Calculations on Ag2Cu2Al in #160 (+3.6% uniaxial strain along [0001], other dimensions held) with PBE yield a calculated energy band gap of 0.00 eV. With HSE06, we obtain for HfZrSi2O8 in #21 a calculated energy band gap of 5.27 eV. With PBE, we obtain for tetragonal strontium carbide in #139 a minimum optical phonon frequency ω_min at the Γ point (imaginary modes negative) of 179.6 1/cm and an average ε_∞ of 3.547. Calculations on a sheet of cesium fluoride with HSE06@PBE yield an IP of 6.79 eV. Calculations on HfSiC2 in #186 with HSE06@PBE yield a calculated minimum direct band gap of 1.897 eV. Calculations on La2Y2Sc2O9 in #156 with MACE-MPA-0 (machine-learned potential) yield a volume per atom of 13.9 Å3/atom. With PBEsol, we obtain for Li4SrN2 in #141 an E_f of -0.51 eV atom⁻¹. With MEAM (force field), we obtain for C3Si2 in #160 (+0.5% biaxial strain in the (0001) plane) a strain energy E_s of 0.672 meV atom⁻¹ and an average in-plane normal stress (+ tensile, − compressive) of 2.454 GPa. With PBE, we obtain for SnGe3Si2N8 in #6 (+1.5% uniaxial strain along [100]) (remark: doubtful: the result may have an error that comes from the set-up or the analysis) a longest N bond length in the first coordination shell of 2.015 Å. Calculations on GeSi3 in #156 (at 0.5 GPa) with revPBE (remark: without LO-TO splitting) yield a highest Γ-point phonon frequency of 479 1/cm. When Si0.75Ge0.25 (diamond-type random alloy, Fd-3m) is measured, the highest zone-centre phonon is 502 cm⁻¹ (film, 300 K, Raman scattering). With revTPSS, we obtain for CsCl-type BeNi a density of states within about 0.2 eV of the Fermi energy of 0.469 states/eV per atom and an average Fermi velocity of 4.521 10⁵ m/s. With PBEsol, we obtain for chalcopyrite silver indium selenide (+2% biaxial strain in the (001) plane, other dimensions held) a minimum optical phonon frequency ω_min at the Γ point (imaginary modes negative) of 32.39 1/cm. With PBEsol, we obtain for strontium zirconate in #62 (+1.5% uniaxial strain along [010], other dimensions held) a calculated energy band gap of 3.70 eV. With PBE, we obtain for BaSrZr2O6 in Fm-3m a volume per atom of 14.8 Å3/atom. With LDA, we obtain for magnesium orthosilicate in #164 (at 7.5 GPa) (remark: doubtful: it includes the strain energy of another functional's geometry) a relative enthalpy ΔH vs. the Pnma polymorph of 61.80 meV atom⁻¹. Calculations on a sheet of GST124 with PBEsol (remark: without LO-TO splitting) yield a highest Γ-point phonon frequency of 176 1/cm.